DFT results

germanium ditelluride (space group Fdd2, #43) / PET-OMat-S+D3(BJ) (machine-learned potential) / average volume per atom 35.0 Å^3/atom
AgTlSSe (space group I212121) / PET-OMat-S (machine-learned potential) / average volume per atom 28.3 Å^3/atom
NiCuAl intermetallic (space group Cmcm, #63), (010) in-plane biaxial strain of -1.2% / r²SCAN / average volume per atom 11.5 Å^3/atom
Hf4RhZn (space group P4/mmm), +2% biaxial strain in the (001) plane / MACE-MPA-0 (machine-learned potential) / average volume per atom 19.5 Å^3/atom
magnesium metavanadate (space group Amm2, #38) / HISS / average volume per atom 14.7 Å^3/atom; vs measured: MgV2O6 (C2/m): volume 11.28 Å³/atom (diffraction)
rubidium hexafluoroplatinate(IV) (space group Fm-3m, #225) / LDA / average volume per atom 15.6 Å^3/atom
hafnium zirconium nickel boride HfZrNi4B4 (space group Cmmm, #65) / MACE-MPA-0 (machine-learned potential) / average volume per atom 10.4 Å^3/atom
mercury peroxide (space group Pa-3, #205), at 5 GPa / MACE-MPA-0 (machine-learned potential) / average volume per atom 14.0 Å^3/atom; vs measured: HgO2 (Pbca) at ambient pressure: volume 14.62 Å³/atom (diffraction)